D022 TaPt3 (I4/mmm)
functional: GGA-PBEsol
atomic volume: 15.4 Å³ per atom
experiment: TaPt3 (Pmmn): volume = 15.39 Å³/atom (diffraction)

Cu2Al2S3Te (C2, no. 5), (100) in-plane biaxial strain of +1.5%
functional: r²SCAN
E_strain: 2.473 meV per atom
⟨σ_∥⟩ (tension positive): 1.265 GPa